First-principles data

At the DFT-PBEsol level, TaSbO5 [P2/m, No. 10] (remark: without LO-TO splitting) shows a highest-frequency Γ mode without LO–TO splitting of 876 1/cm.
According to PET-OMat-S (machine-learned potential), YSc2InN4 [I4/mmm, No. 139] (remark: without LO-TO splitting) has a highest-frequency Γ mode without LO–TO splitting of 523 1/cm.
At the DFT-PBEsol level, VN [P-6m2, No. 187] (fixed WN cell) (remark: without LO-TO splitting) shows a highest-frequency Γ mode without LO–TO splitting of 431 1/cm.
At the PET-MAD-S 1.6 (machine-learned potential) level, alpha-quartz SiO2 [P3221, No. 154] (under biaxial strain of -2% in the (0001) plane) (remark: without LO-TO splitting) shows a highest-frequency Γ mode without LO–TO splitting of 1116 1/cm. Experimentally, unstrained SiO2 (P3221) has a highest zone-centre phonon of 1157 cm⁻¹ (1.5 K, infrared reflectivity fit).
At the DFT (r2SCAN) level, CsCl-type YIr (remark: without LO-TO splitting) shows a highest-frequency Γ mode without LO–TO splitting of 149 1/cm.
At the DFT-PBE level, NaMgAs [P4/nmm, No. 129] ([001] axis strained uniaxially by +0.75%) (remark: without LO-TO splitting) shows a highest-frequency Γ mode without LO–TO splitting of 304 1/cm.
At the SevenNet-0 (machine-learned potential) level, In3AlO6 [Cm, No. 8] (remark: doubtful: it relaxed to a cell whose proportions differ from the given one's by over 8%; without LO-TO splitting) shows a highest-frequency Γ mode without LO–TO splitting of 661 1/cm.
At the SevenNet-l3i5+D3(BJ) (machine-learned potential) level, tetradymite-type Sb2SeTe2 [R-3m, No. 166] (biaxially strained by +2% in the (0001) plane, cell otherwise fixed) (remark: without LO-TO splitting) shows a highest-frequency Γ mode without LO–TO splitting of 175 1/cm. Experiment gives unstrained Sb2SeTe2 (rhombohedral tetradymite-type, R-3m) a highest zone-centre phonon of 168 cm⁻¹ (300 K, polarised micro-Raman).